How well do first-principles methods describe BaGe7P12 (R-3)?

Band gap. Experiment gives 1.6 eV (powder, diffuse reflectance). Calculations give 0.97 eV with LDA, 2.34 eV with revPBE0, 1.61 eV with TASK, 1.11 eV with revTPSS, 1.47 eV with RS-DDH, 1.28 eV with r²SCAN, 0.99 eV with PBEsol+D3(BJ), 1.62 eV with HSE06, 1.02 eV with rVV10, 1.23 eV with SCAN+rVV10, 1.25 eV with SCAN, 1.28 eV with r2SCAN+rVV10 and 0.99 eV with PBEsol.

Lattice constant c. In the lab it is 9.247 Å (powder X-ray diffraction). Calculations give 9.338 Å with r²SCAN and 9.342 Å with HSE06.

Lattice constant a. Experiment gives 12.631 Å (powder X-ray diffraction). Calculations give 12.72 Å with r²SCAN and 12.69 Å with HSE06.